First-principles data

crystal	symmetry	method	V/N [Å^3/atom]	experiment
ZnCo$_2$Zr	P4/mmm	r²SCAN	13.8	-
SnNi$_4$Mn$_3$	R-3m	r²SCAN	13.1	-
K$_7$O$_2$Br$_3$	I4/mmm	r2SCAN+rVV10	29.1	-
Pt$_2$Li$_5$Si	P-4m2	r²SCAN	13.3	-
NiCO$_4$	P2$_1$	r2SCAN+U	10.5	-
Mg2Ag7ZnSb2	Cmmm	r²SCAN	19.3	-
Zr4SnC2S	P-6m2	r²SCAN	16.8	-
RhLa$_3$C$_4$	C2/m	r²SCAN	17.8	-
Cs3HF2	I4/mmm	r2SCAN+rVV10	27.3	-
inverse perovskite InTm$_3$N	-	r²SCAN	20.8	volume = 20.87 Å³/atom (diffraction)
Ru$_3$La$_2$	Cmce	r²SCAN	22.0	-
InAgBa$_4$	C2/c	r²SCAN	47.3	-
HgGa2Cl8	C2/m	r2SCAN+rVV10	26.9	-
Cs$_3$As$_2$	C2/c	r2SCAN+rVV10	40.2	-
Ba$_6$SbAs$_2$I$_3$	C2/m	r2SCAN+rVV10	42.6	-
AgMgPuCl6	P-31c	r2SCAN+U	25.8	-
Tl$_4$SiSe$_4$	C2/c	r2SCAN+rVV10	28.9	-
NiSiF6	P-31c	r2SCAN+U	10.3	-
Bi$_5$SnLa$_8$	I-4	r2SCAN+rVV10	34.1	-
Al(OH)2Cl·2H2O	C2/c	r2SCAN+rVV10	10.1	volume = 10.30 Å³/atom (296 K, diffraction)
Ga$_2$Y$_5$Te	I4/mcm	r²SCAN	26.6	-
SnYbF$_6$	R-3	r²SCAN	18.3	-
CuZrSc	Fmmm	r²SCAN	19.1	-
Rb4MnBr6	R-3c	r2SCAN+U+rVV10	35.0	-